Q: What does r²SCAN with spin–orbit coupling give for triclinic C₁₂H₂₂CdCl₂N₄S₂ (P-1, #2)?
A: The r2SCAN gap with SOC is 4.21 eV.

Q: What does r²SCAN with spin–orbit coupling give for rhombohedral Ag1 B2 Br8 K1 (R-3, #148)?
A: The r2SCAN gap with SOC is 3.88 eV.

Task: estimate the r²SCAN with spin–orbit coupling result for cubic B4 H16 Zr1 (P-43m, #215).
Answer: r2SCAN gap with SOC 5.40 eV

Q: What does r²SCAN with spin–orbit coupling give for Na3AsS3 (P213)?
A: The r2SCAN gap with SOC is 2.87 eV.

Q: What does r²SCAN with spin–orbit coupling give for triclinic Cu1 P15 (P-1, #2)?
A: The r2SCAN gap with SOC is 1.30 eV.

Task: estimate the r²SCAN with spin–orbit coupling result for orthorhombic ordered Cs₁.₅Na₀.₅Te (Ibam, #72).
Answer: r2SCAN gap with SOC 2.24 eV

In the lab, Ba1 Cu3 In1 S4 (Ama2) shows a band gap of 2.02 eV (UV-vis diffuse reflectance).
Q: What does r²SCAN with spin–orbit coupling give for orthorhombic Ba1 Cu3 In1 S4 (Ama2, #40)?
A: The r2SCAN gap with SOC is 1.15 eV.

Task: estimate the r²SCAN with spin–orbit coupling result for monoclinic Ba1 Bi1 Cu1 Se3 (P2₁/m, #11).
Answer: r2SCAN gap with SOC 0.33 eV

When Zn3V2TeO10 (phase not stated) is measured, the band gap is 2.96 eV (monoclinic).
Task: estimate the r²SCAN with spin–orbit coupling result for Zn3V2TeO10 (P21/c).
Answer: r2SCAN gap with SOC 3.12 eV

Q: What does r²SCAN with spin–orbit coupling give for BiF3 (Pnma)?
A: The r2SCAN gap with SOC is 4.79 eV.

Q: What does r²SCAN with spin–orbit coupling give for triclinic O9 P3 Rh1 (P-1, #2)?
A: The r2SCAN gap with SOC is 2.42 eV.

Q: What does r²SCAN with spin–orbit coupling give for monoclinic C₉H₄Ag₂N₂O₃ (C2/c, #15)?
A: The r2SCAN gap with SOC is 1.74 eV.

When F2 O1 Ti1 (cubic, Pm-3m) is measured, the band gap is 2.97 eV (powder, UV-Vis diffuse reflectance).
Q: What does r²SCAN with spin–orbit coupling give for orthorhombic F2 O1 Ti1 (C222₁, #20)?
A: The r2SCAN gap with SOC is 3.82 eV.

Q: What does r²SCAN with spin–orbit coupling give for orthorhombic F1 I2 La2 N1 (Ibam, #72)?
A: The r2SCAN gap with SOC is 2.90 eV.

Task: estimate the r²SCAN with spin–orbit coupling result for monoclinic Li5 P3 Si1 (Cc, #9).
Answer: r2SCAN gap with SOC 1.57 eV

Q: What does r²SCAN with spin–orbit coupling give for triclinic C₆H₉ClN₂ (P-1, #2)?
A: The r2SCAN gap with SOC is 3.94 eV.

Q: What does r²SCAN with spin–orbit coupling give for RbTaSiS5 (P-1)?
A: The r2SCAN gap with SOC is 1.11 eV.

Q: What does r²SCAN with spin–orbit coupling give for hexagonal Ba1 Hf1 O9 Si3 (P-6c2, #188)?
A: The r2SCAN gap with SOC is 5.34 eV.

Task: estimate the r²SCAN with spin–orbit coupling result for rhombohedral Ba1 C2 Mg1 O6 (R-3, #148).
Answer: r2SCAN gap with SOC 4.96 eV

Task: estimate the r²SCAN with spin–orbit coupling result for tetragonal Be1 Cd1 P4 Si2 (I-4, #82).
Answer: r2SCAN gap with SOC 1.60 eV

Task: estimate the r²SCAN with spin–orbit coupling result for triclinic C₇H₁₀AgClN₂O₄ (P-1, #2).
Answer: r2SCAN gap with SOC 2.92 eV

Q: What does r²SCAN with spin–orbit coupling give for orthorhombic ordered Sn₀.₅Ge₀.₅O₂ (Cmmm, #65)?
A: The r2SCAN gap with SOC is 1.84 eV.

Q: What does r²SCAN with spin–orbit coupling give for trigonal Pd1 Te2 Th1 (P3m1, #156)?
A: The r2SCAN gap with SOC is 0.88 eV.

Q: What does r²SCAN with spin–orbit coupling give for orthorhombic Ba3 Ge1 Te4 (Pmn2₁, #31)?
A: The r2SCAN gap with SOC is 1.72 eV.